First-principles data

oldhamite (calcium monosulfide), at 1.5 GPa by PBE+D3(BJ) -> cell volume per atom 21.9 Å3/atom [expt.: CaS (Fm-3m) at ambient pressure: volume = 23.03 Å³/atom (diffraction)]
RuTi (space group No. 221), on the lattice of RuAl by rev-vdW-DF2 -> density of states within about 0.2 eV of the Fermi energy 0.260 states/eV per atom, mean magnitude of the group velocity on the Fermi surface 7.732 10⁵ m/s